Formula & Space group & System & Functional & Remark & Result & observed \\
\hline
hexagonal Ti & P6/mmm, No. 191 & -1.5% uniaxial strain along [0001] & optB88-vdW & - & DOS near E$_{F}$ (about ±0.2 eV) 1.056 states/eV per atom; mean carrier speed at the Fermi energy 2.128 10⁵ m/s; energy difference ΔE with respect to the unstrained lattice 2.736 meV/atom; σ (uniaxial, tension positive) -3.484 GPa & - \\
B1 HfN & - & +1.6% uniaxial strain along [111], other dimensions held & r²SCAN & - & DOS near E$_{F}$ (about ±0.2 eV) 0.302 states/eV per atom; mean carrier speed at the Fermi energy 10.89 10⁵ m/s; basal-plane Drude plasma energy ħω_p 9.153 eV; Drude ħω_p (c-axis component) 9.289 eV; bulk resistivity × MFP, directional mean 6.683 10⁻¹⁶ Ω m²; ρλ figure of merit for basal-plane transport 6.796 10⁻¹⁶ Ω m² & HfN (Fm-3m): plasma energy = 8.01 eV (film, 295 K, Drude-Lorentz fit to published optical spectra) \\
Ba2NiSeO6 & Fm-3m & - & LDA & not the ground state & DOS near E$_{F}$ (about ±0.2 eV) 0.554 states/eV per atom; electron spin polarization in an energy window around E$_{F}$ -71.45 %; maximum local spin moment 1.363 μB & - \\
La2N & P4/mmm & - & PBEsol & - & DOS near E$_{F}$ (about ±0.2 eV) 0.771 states/eV per atom; mean carrier speed at the Fermi energy 4.651 10⁵ m/s; Voigt–Reuss–Hill shear modulus 44.50 GPa; Young's modulus (Voigt–Reuss–Hill average) 112.5 GPa; elastic constant C$_{11}$ 139.4 GPa; elastic constant C$_{12}$ 52.50 GPa & - \\
orthorhombic Ba$_{2}$Pt$_{2}$SnSbGe$_{4}$ & Amm2, No. 38 & - & PBEsol & - & DOS near E$_{F}$ (about ±0.2 eV) 0.348 states/eV per atom & - \\
hexagonal V$_{2}$GaC & P6$_{3}$/mmc, No. 194 & - & LDA & - & DOS near E$_{F}$ (about ±0.2 eV) 0.551 states/eV per atom & - \\
rutile IrO$_{2}$ & - & -3.6% biaxial strain in the (110) plane & optB88-vdW & - & DOS near E$_{F}$ (about ±0.2 eV) 0.458 states/eV per atom & - \\
Ba2TiSnS6 & Fm-3m & - & r²SCAN & - & DOS near E$_{F}$ (about ±0.2 eV) 0.184 states/eV per atom & - \\
orthorhombic Hf$_{2}$W$_{2}$CN$_{2}$ & Imm2, No. 44 & - & r2SCAN+SOC & - & DOS near E$_{F}$ (about ±0.2 eV) 0.436 states/eV per atom & - \\
monoclinic FrAgF$_{5}$ & C2/m, No. 12 & +1% biaxial strain in the (010) plane & r2SCAN+SOC & - & DOS near E$_{F}$ (about ±0.2 eV) 0.074 states/eV per atom & - \\
orthorhombic RuN$_{2}$ & Pnnm, No. 58 & - & HSE06 & - & DOS near E$_{F}$ (about ±0.2 eV) 0.235 states/eV per atom & - \\
cubic TiV$_{4}$W & F$\bar{4}$3m, No. 216 & - & LAK & - & DOS near E$_{F}$ (about ±0.2 eV) 1.673 states/eV per atom & - \\